Calculated properties

tetragonal Li₄SSe (No. 123)
functional: GGA-PBEsol
bulk modulus: 38 GPa

monoclinic CaV₂O₆ (No. 12)
functional: GGA-PBEsol
static permittivity: 11.1
experimental value: static permittivity 10.2 (monoclinic, ceramic, microwave frequency, 95.5% dense)

monoclinic YScAg₄ (No. 12), +1.5% biaxial strain in (010), no Poisson relaxation
functional: GGA-PBEsol
lowest optical phonon at the zone centre (negative if imaginary): 74.38 cm⁻¹

hexagonal Ga₂TeS (No. 186), (0001) in-plane biaxial strain of +2.4%
functional: DFT-LDA
volume: 25.5 Å³ per atom

trigonal BiSF (No. 156)
functional: SevenNet-l3i5+D3(BJ) (machine-learned potential)
lowest optical phonon at the zone centre (negative if imaginary): 116.0 cm⁻¹

tetragonal Ca₃AsFBr₂ (No. 123)
functional: DSH
calculated smallest direct gap: 3.568 eV

tetragonal AgCd₂GaS₄ (No. 121)
functional: GGA-PBEsol
volume: 22.8 Å³ per atom
experimental value: AgCd2GaS4 (Pmn21): volume 23.30 Å³/atom (293 K, diffraction)

rhombohedral AgAlS₂ (No. 166), -3.6% strain applied along the [11̄00] axis
functional: HSE
calculated smallest direct gap: 2.989 eV
energy relative to the unstrained cell: 7.912 meV/atom
uniaxial stress, positive in tension: -3.300 GPa
experimental value: unstrained AgAlS2 (chalcopyrite, I-42d): band gap 3.13 eV

tetragonal Zn₅S₃Te₂ (No. 119)
functional: GGA-PBEsol
remark: doubtful
static permittivity: 10.6

trigonal SrAlZn₂Si₂ (No. 164)
functional: PET-OMat-S (machine-learned potential)
remark: without LO-TO splitting
top optical phonon: 240 cm⁻¹

orthorhombic SrIrGe₃ (No. 42)
functional: PET-OMAD-S (machine-learned potential)
highest zone-centre vibration of the computed cell: 259.8 cm⁻¹

cubic Mn₂CoAl (No. 216), -0.5% strain applied along the [001] axis
functional: MACE-MPA-0 (machine-learned potential)
volume: 11.7 Å³ per atom

Ba4Ge2SeS7 (P1)
functional: GGA-PBEsol
energy of formation: -1.50 eV per atom

tetragonal Ni₅Au (No. 123)
functional: HSE
remark: doubtful
energy of formation: -0.02 eV per atom

rhombohedral CdGa₄Bi₄Se (No. 160), keeping the CdGa₄Sb₄Se lattice
functional: PET-OMAD-S (machine-learned potential)
remark: without LO-TO splitting
top optical phonon: 248 cm⁻¹

L10 CrPt (P4/mmm)
functional: MS-PBEl
net moment: 0.00 μB per atom